DFT results

| formula | symmetry | experiment | theory | modulus of rigidity [GPa] | E [GPa] |
|---|---|---|---|---|---|
| Cu1 Mg4 Pd1 | I422 | - | r²SCAN | 26 | 69 |
| ordered W₀.₅Mo₀.₅O₃ | P2₁/c | - | r2SCAN+U | 46 | 99 |
| Ba1 K2 Te1 | I4/mmm | - | r2SCAN+rVV10 | 6 | 14 |
| IrSiSe | P21/c | - | r2SCAN+rVV10 | 97 | 242 |
| cupric oxide | Pm3̄m | CuO (C2/c): shear modulus = 47 GPa (polycrystal, measured elastic data extrapolated to full density), Young's modulus = 125 GPa (polycrystal, measured elastic data extrapolated to full density) | r2SCAN+U | 86 | 222 |
| CdSb2Se2S2 | Pnma | - | r2SCAN+D4 | 12 | 32 |
| Al3 Au1 Mg6 | P6₃mc | - | PBEsol | 16 | 44 |
| In2Al2SnTe4 | C2 | - | r2SCAN+rVV10 | 18 | 44 |
| Fe3 Na6 O16 P4 | P1̄ | - | r2SCAN+U | 29 | 78 |
| Fe1 O8 Sb1 Sn2 | Immm | - | r2SCAN+U | 100 | 259 |
| Co2 Ni13 | P1̄ | - | r²SCAN | 107 | 276 |
| Fe1 Mg3 O4 | Pm3̄m | - | r2SCAN+U | 84 | 217 |
| orthorhombic lutetium tungstate | - | - | r²SCAN | 20 | 50 |
| MgV2S4 | Pnnm | - | r²SCAN | 55 | 130 |
| ordered Sr₀.₄Ca₀.₆Si | Cmcm | - | r²SCAN | 38 | 91 |
| Lu1 Na7 S1 Se1 | P3m1 | - | r²SCAN | 7 | 18 |